DFT results

PBEsol predicts that ordered Mg0.5Zn0.5Al2S4 [F-43m] has a G_VRH of 40.06 GPa, a polycrystalline Young's modulus (Hill) of 104.4 GPa, a stiffness matrix element C11 of 118.9 GPa, a stiffness matrix element C12 of 73.43 GPa and a stiffness matrix element C44 of 58.55 GPa.
PET-MAD-S 1.6 (machine-learned potential) predicts that In4ScAlN6 [P3m1] has a stiffness matrix element C44 of 50.20 GPa.
PBE predicts that Hf3Zr2C2N3 [Cm] (+1.5% biaxial strain in the (100) plane) has a volume per atom of 12.5 Å³ per atom.
MACE-MPA-0 (machine-learned potential) gives Ga5AlP6 [Cm] (+4.5% biaxial strain in the (001) plane) an energy difference ΔE with respect to the unstrained lattice of 35.49 meV atom⁻¹ and a mean in-plane normal stress in the tension-positive convention of 5.715 GPa.
PBEsol gives ordered Sc0.5In0.5N [R-3m] (+2% biaxial strain in the (10-10) plane) a volume per atom of 12.2 Å³ per atom.
PBE gives HfWN2 [P-6m2] a density of states within about 0.2 eV of the Fermi energy of 0.324 states/eV per atom.
r²SCAN gives KLuMn2F8 [I422] a highest spin moment of any atom of 4.610 Bohr magnetons.
PBEsol gives GaAl6N7 [R3m] (-1% biaxial strain in the (0001) plane) an electron band mass of 0.38 m_e.
GFN1-xTB (tight binding) predicts that ordered Sn0.25Si0.25Ge0.5 [R3m] (+2% biaxial strain in the (10-10) plane) has a volume per atom of 25.9 Å³ per atom.
PBE+D3(BJ) predicts that LuOI [P4/nmm] (-2% biaxial strain in the (001) plane) has an energy difference ΔE with respect to the unstrained lattice of 9.906 meV atom⁻¹ and a mean in-plane normal stress in the tension-positive convention of -3.536 GPa.
SevenNet-l3i5 (machine-learned potential) gives In [R-3m] (remark: doubtful: it relaxed to a cell whose proportions differ from the given one's by over 8%) a volume per atom of 27.7 Å³ per atom. Experiment gives In (I4/mmm) a volume of 26.14 Å³/atom (diffraction).
LDA gives CuNbO3 [R-3c] (at 6 GPa) a volume per atom of 10.4 Å³ per atom. Experimentally, CuNbO3 (C2/m) at ambient pressure has a volume of 13.54 Å³/atom (diffraction).
r²SCAN gives GdCr2Ge2 [I4/mmm] a density of states within about 0.2 eV of the Fermi energy of 0.478 states/eV per atom and a highest spin moment of any atom of 6.770 Bohr magnetons.
PBEsol predicts that ZrNbRu2Si2 [Pm] (+2% biaxial strain in the (010) plane, other dimensions held) has a density of states within about 0.4 eV of the Fermi energy of 0.677 states/eV per atom, an energy difference ΔE with respect to the unstrained lattice of 17.52 meV atom⁻¹ and a mean in-plane normal stress in the tension-positive convention of 9.061 GPa.
r²SCAN gives cubic CaRuO3 (on the lattice of SrRuO3) a net spin moment of 0.43 Bohr magnetons per atom.
PET-MAD-S 1.6 (machine-learned potential) gives Al5GaN6 [P31m] a volume per atom of 10.6 Å³ per atom.
PBEsol predicts that MgZnSe2 [R-3m] has an a-axis length of 3.795 Å, a cell length c of 18.59 Å, a ρ_calc of 5.321 g/cm³ and an average nearest-neighbor distance of 2.665 Å.
PBE predicts that Ba2SnRuO6 [P4/mmm] has a ρ_calc of 7.052 g/cm³, an average nearest-neighbor distance of 2.208 Å, an a-axis length of 4.086 Å, a cell length c of 8.328 Å and an avg. NN distance at the Sn site (6 neighbors) of 2.069 Å.
PBEsol gives Mg2Pb3S4Se [Imm2] an a-axis length of 3.956 Å, a b-axis length of 5.777 Å, a cell length c of 20.25 Å, a ρ_calc of 6.297 g/cm³ and an average nearest-neighbor distance of 2.737 Å.
PBE predicts that TiNiSi2 [P4/mmm] (+2% biaxial strain in the (001) plane) has a volume per atom of 13.2 Å³ per atom.
PBE predicts that rock-salt CdS has a ρ_calc of 5.759 g/cm³, an average nearest-neighbor distance of 2.751 Å, an a-axis length of 5.503 Å and a minimum nearest-neighbour distance for Cd of 2.751 Å. As measured, it has a = 5.464 Å (powder). As measured, CdS (greenockite, P63mc) has a density of 4.8 g/cm³ (specific gravity of mineral).
EAM (force field) gives NiPtAl5 [R3m] (remark: doubtful: it relaxed to a cell whose proportions differ from the given one's by over 8%) a volume per atom of 15.4 Å³ per atom.
vdW-DF-C09 predicts that Fe7CoPdNi5 [P4mm] has a density of states within about 0.4 eV of the Fermi energy of 0.925 states/eV per atom, a spin polarisation in the vicinity of the Fermi level of -28.04 % and a highest spin moment of any atom of 2.632 Bohr magnetons.
PBEsol predicts that a sheet of WTaS2Te2 (remark: without LO-TO splitting) has an ω_max(Γ) of 342 cm^-1.
PBEsol predicts that Na3Cl2Br [P-6m2] has an electron band mass of 0.37 m_e.
revTPSS gives ordered WS0.75Se1.25 [P3m1] (-1% biaxial strain in the (0001) plane) a theoretical smallest direct gap of 1.120 eV.
PET-OMat-S (machine-learned potential) predicts that hexagonal diamond Si has a G_VRH of 63.35 GPa, a polycrystalline Young's modulus (Hill) of 154.5 GPa, a stiffness matrix element C11 of 185.1 GPa, a stiffness matrix element C12 of 55.76 GPa, a stiffness matrix element C13 of 36.90 GPa and a stiffness matrix element C33 of 198.0 GPa. Experimentally, Si (Fd-3m) has a shear modulus of 66.2 GPa and a Young's modulus of 165 GPa.
r²SCAN predicts that MoReSe4 [Cm] has a density of states within about 0.2 eV of the Fermi energy of 0.399 states/eV per atom.
r²SCAN predicts that Zr5C3Si2 [R-3m] (at 3 GPa) (remark: doubtful: the average over energy may be far from the value at the Fermi level itself, and can even change the other way) has a density of states within about 0.2 eV of the Fermi energy of 0.303 states/eV per atom.
r²SCAN predicts that GeAs2S2Te2 [I-4m2] has an a-axis length of 5.484 Å, a cell length c of 11.43 Å, a ρ_calc of 5.234 g/cm³ and an average nearest-neighbor distance of 2.685 Å.
PBE gives ilmenite-type ZnGeO3 (-1% biaxial strain in the (10-10) plane) a volume per atom of 10.2 Å³ per atom.
TPSS predicts that WC-type NbN (-1% uniaxial strain along [0001]) has a theoretical band gap E_g of 0.00 eV. As measured, unstrained NbN (δ, cubic, Fm-3m) has a band gap of 0 eV (a metal, no gap).